orthorhombic VWN<sub>2</sub> (Pmm2, No. 25) by DFT (PBEsol) -> lattice constant a 2.741 Å, lattice constant b 2.798 Å, lattice constant c 4.819 Å
InTaO<sub>4</sub>, film, in (001) orientation,, approximately 8 Å thick by DFT (PBEsol) -> lattice constant a 4.841 Å, lattice constant b 5.808 Å, mean distance to the nearest neighbour 1.936 Å, height between the outermost atoms 6.871 Å
orthorhombic NbWAl<sub>6</sub> (Cmmm, No. 65), substitutional Zn on the Al site (ZnAl) (site 1 of 3), 1 of 24 replaced by DFT (PBEsol) -> lattice constant a 5.375 Å, lattice constant b 8.417 Å, lattice constant c 5.378 Å, mean distance from the doped site to its 12 nearest neighbours 2.786 Å, change in volume per atom -0.347 %
2H-WTe<sub>2</sub>, +2.4% biaxial strain in the (0001) plane by rev-vdW-DF2 -> lattice constant a 3.621 Å, lattice constant c 13.95 Å
cubic HfPtSi (F-43m, No. 216) by DFT (PBE) -> lattice constant a 6.105 Å
trigonal Co<sub>2</sub>AlSi<sub>2</sub> (P-3m1, No. 164), substitutional Fe on the Al site (FeAl), 1 of 6 replaced by DFT (PBE) -> lattice constant a 3.923 Å, lattice constant c 4.631 Å, mean distance from the doped site to its 6 nearest neighbours 2.367 Å, change in volume per atom -0.231 %
monoclinic Ge<sub>7</sub>Si<sub>9</sub> (Pm, No. 6), substitutional P on the Si site (PSi) (site 5 of 9), 1 of 18 replaced by DFT (PBEsol) -> lattice constant a 7.820 Å, lattice constant b 3.953 Å, lattice constant c 11.64 Å, mean distance from the doped site to its 4 nearest neighbours 2.375 Å, change in volume per atom -0.468 %
tetragonal Sr<sub>3</sub>Fe<sub>2</sub>O<sub>5</sub>Br<sub>2</sub> (I4/mmm, No. 139), substitutional Ni on the Fe site (NiFe), 1 of 4 replaced by PBE+D3(BJ) (remark: not the ground state; doubtful) -> lattice constant a 3.917 Å, lattice constant c 25.68 Å, mean distance from the doped site to its 5 nearest neighbours 2.003 Å, change in volume per atom 0.418 %
Sn3Se2Te (P-3m1) by DFT (PBEsol) -> lattice constant a 4.286 Å, lattice constant c 10.49 Å
tetragonal GeSi<sub>9</sub> (I-4, No. 82), substitutional C on the Ge site (CGe), 1 of 4 replaced by DFT (r2SCAN) -> lattice constant a 8.531 Å, lattice constant c 5.399 Å, mean distance from the doped site to its 4 nearest neighbours 2.000 Å, change in volume per atom -3.421 %
monoclinic In<sub>5</sub>P<sub>3</sub>Sb<sub>2</sub> (Cm, No. 8), substitutional As on the P site (AsP) (site 1 of 2), 1 of 9 replaced by DFT (r2SCAN) -> lattice constant a 7.543 Å, lattice constant b 21.93 Å, lattice constant c 4.357 Å, mean distance from the doped site to its 4 nearest neighbours 2.654 Å, change in volume per atom 0.721 %
MoO3-II (P21/m) by rev-vdW-DF2 -> lattice constant a 3.902 Å, lattice constant b 3.703 Å, lattice constant c 7.257 Å, density 4.686 g/cm³, mean distance to the nearest neighbour 1.770 Å, β of the conventional cell 103.4 ° [measured: a = 3.954, b = 3.687, c = 7.095 Å (on the paper's own axes); MoO3 (Pnma): density 4.7 g/cm³ (given as relative density)]
WSTe, ultrathin sheet by DFT (PBE) -> lattice constant a 3.367 Å, height between the outermost atoms 3.393 Å
rock-salt SrO (Fm-3m) by DFT (PBE) -> lattice constant a 5.204 Å, density 4.884 g/cm³, mean distance to the nearest neighbour 2.602 Å, shortest distance between two atoms 2.602 Å [measured: a = 5.16 Å (cubic), density 5.04 g/cm³]
orthorhombic ZnAl<sub>2</sub> (Immm, No. 71), substitutional Ge on the Al site (GeAl), 1 of 18 replaced by DFT (PBEsol) -> lattice constant a 2.822 Å, lattice constant b 3.960 Å, lattice constant c 8.457 Å, mean distance from the doped site to its 12 nearest neighbours 2.834 Å, change in volume per atom 0.303 %
AgCu (P4/nmm) by DFT (r2SCAN) -> lattice constant a 2.821 Å, lattice constant c 7.241 Å
Pb4Se3Te (C2/m) by DFT (PBEsol) -> lattice constant a 14.50 Å, lattice constant b 4.371 Å, lattice constant c 7.562 Å, density 8.395 g/cm³, mean distance to the nearest neighbour 3.072 Å, β of the conventional cell 99.95 °
tetragonal MgCuO2 (I4_1/amd, #141) by DFT (LDA) -> lattice constant a 3.999 Å, lattice constant c 9.061 Å, density 5.493 g/cm³, mean distance to the nearest neighbour 2.003 Å, shortest distance between two atoms 2.003 Å
rock-salt CsCl (Fm-3m, No. 225), substitutional S on the Cl site (SCl), 1 of 16 replaced by DFT (r2SCAN) -> lattice constant a 7.011 Å, mean distance from the doped site to its 6 nearest neighbours 3.543 Å, change in volume per atom 0.333 %
rhombohedral ZnGa<sub>2</sub>S<sub>4</sub> (R-3m, No. 166) by PBE+D3(BJ) -> lattice constant a 3.671 Å, lattice constant c 36.24 Å, density 3.924 g/cm³, mean distance to the nearest neighbour 2.283 Å, mean spacing of the layers 12.08 Å [measured: ZnGa2S4 (phase not stated): density 3.75 g/cm³ (direct experimental density, not x-ray)]
LiHg3 (P63/mmc), Mg substituting for Li, under +1.2% of biaxial strain in the (0001) plane, 16.7% Mg by DFT (PBEsol) -> lattice constant a 6.318 Å, lattice constant c 4.746 Å, mean distance from the doped site to its 12 nearest neighbours 3.089 Å, change in volume per atom 0.703 %
monoclinic BiSbSeTe<sub>2</sub> (P2/m, No. 10) by r2SCAN+D3(BJ) -> lattice constant a 7.369 Å, lattice constant b 4.246 Å, lattice constant c 10.50 Å, density 6.910 g/cm³, mean distance to the nearest neighbour 3.001 Å, β of the conventional cell 103.5 °
orthorhombic Ca<sub>3</sub>GeO (Imma, No. 74), substitutional Sb on the Ge site (SbGe), 1 of 6 replaced by DFT (r2SCAN) -> lattice constant a 6.663 Å, lattice constant b 9.444 Å, lattice constant c 6.676 Å, mean distance from the doped site to its 12 nearest neighbours 3.391 Å, change in volume per atom 0.713 %
In2CS (P3m1), Sn substituting for In (4-fold site), under +1% of biaxial strain in the (0001) plane (on the ordered crystal's own axes), 12.5% Sn by DFT (PBEsol) -> lattice constant a 3.828 Å, lattice constant c 6.624 Å, mean distance from the doped site to its nearest neighbour 2.161 Å, change in volume per atom 0.558 %
orthorhombic BaTiO<sub>3</sub> (Pmm2, No. 25), +1.5% biaxial strain in the (100) plane by DFT (PBEsol) -> lattice constant a 3.921 Å, lattice constant b 4.019 Å, lattice constant c 4.097 Å
tetragonal WMoO<sub>6</sub> (P4cc, No. 103) by DFT (r2SCAN) -> lattice constant a 5.196 Å, lattice constant c 8.035 Å
Fe, film, in (110) orientation,, approximately 8 Å thick by DFT (PBE) -> lattice constant a 2.831 Å, lattice constant b 4.004 Å, mean distance to the nearest neighbour 2.447 Å, height between the outermost atoms 6.027 Å
Ge2SbAlTe5 (P3m1), I substituting for Te (next to 6 Ge), 1 in 20 by rev-vdW-DF2 -> lattice constant a 4.188 Å, lattice constant c 17.07 Å, mean distance from the doped site to its 6 nearest neighbours 3.116 Å, change in volume per atom 0.895 %
trigonal CoCu<sub>5</sub> (P-3m1, No. 164), substitutional Pd on the Cu site (PdCu) (site 1 of 3), Pd doping level: 5% by DFT (PBEsol) -> lattice constant a 2.513 Å, lattice constant c 12.40 Å, mean distance from the doped site to its 12 nearest neighbours 2.538 Å, change in volume per atom 1.665 %
trigonal Pd<sub>6</sub>GeSi<sub>2</sub> (P3, No. 143), substitutional Bi on the Si site (BiSi) (site 1 of 2), 1 of 6 replaced by DFT (PBE) -> lattice constant a 6.759 Å, lattice constant c 3.482 Å, mean distance from the doped site to its 9 nearest neighbours 2.799 Å, change in volume per atom 3.680 %
trigonal In<sub>2</sub>PSb (P3m1, No. 156) by DFT (PBE) -> lattice constant a 4.439 Å, lattice constant c 7.332 Å, density 5.075 g/cm³, mean distance to the nearest neighbour 2.661 Å, mean distance from P to its 4 nearest neighbours 2.651 Å
In2Ga2P3As (R3m), Cd substituting for In (next to 4 P), 1 in 8 by DFT (PBEsol) -> lattice constant a 4.011 Å, lattice constant c 40.05 Å, mean distance from the doped site to its 4 nearest neighbours 2.496 Å, change in volume per atom -0.477 %